First-principles data

According to r2SCAN meta-GGA, Gd2O3 (No. 167) has a highest zone-centre vibration of the computed cell of 568.2 cm⁻¹ and a largest spin moment on one atom of 6.914 μB.
According to r2SCAN meta-GGA, Rh3Zn (P63/mmc) (on the lattice of Cu3Zn) has a density of states within about 0.2 eV of the Fermi level of 0.948 states/eV per atom.
At the r2SCAN meta-GGA level, Ca2SnSe2S (Imm2) (+0.75% biaxial strain in the (001) plane) shows a longest distance from Sn to its first shell of neighbours of 3.033 Å and a strain normal to the (001) plane of -0.476 %.
According to r2SCAN meta-GGA, YSc2AlN4 (No. 166) (remark: without LO-TO splitting) has a top optical phonon of 686 cm⁻¹.
According to DFT (PBEsol), YSc2Au3 (No. 123) has a density of states within about 0.2 eV of the Fermi level of 0.730 states/eV per atom, a shear modulus (Hill average) of 39.04 GPa, a Young's modulus (Hill average) of 104.7 GPa, an elastic constant C11 of 148.1 GPa, an elastic constant C12 of 91.62 GPa and an elastic constant C13 of 85.62 GPa.
According to WC, MgWRh2 (No. 123) (biaxial ε∥ = +4.5%, (100) plane) has a density of states within about 0.2 eV of the Fermi level of 0.702 states/eV per atom and a mean in-plane stress, positive in tension of 12.60 GPa.
At the DFT (PBEsol) level, Ti2Pd3 (No. 12) shows a volume of 14.9 Å³ per atom. In the lab, Ti2Pd3 (Cmcm) shows a volume of 15.33 Å³/atom (diffraction).
At the DFT (PBEsol) level, ZrTiZnIn (No. 99) shows a density of states within about 0.2 eV of the Fermi level of 0.909 states/eV per atom, a mean Fermi velocity of 2.570 10⁵ m/s, a shear modulus (Hill average) of 50.86 GPa, a Young's modulus (Hill average) of 132.2 GPa, an elastic constant C11 of 153.3 GPa and an elastic constant C12 of 87.00 GPa.
According to r2SCAN meta-GGA, Ba2HfS4 (No. 139) (biaxial ε∥ = -1.5%, (001) plane) (remark: doubtful) has a mean electronic relative permittivity of 6.223 and a long-wavelength refractive index (mean over directions) of 2.495.
At the PET-OMAD-S+D3(BJ) (machine-learned potential) level, BrI (No. 63) shows a highest zone-centre vibration of the computed cell of 183.4 cm⁻¹.
At the DFT (PBEsol) level, Zn2C (No. 194) shows an energy of formation of 0.96 eV per atom.
According to DFT (PBEsol), FeCd2Ag (No. 123) (biaxial ε∥ = +2%, (001) plane) has a net moment of 0.62 μB per atom.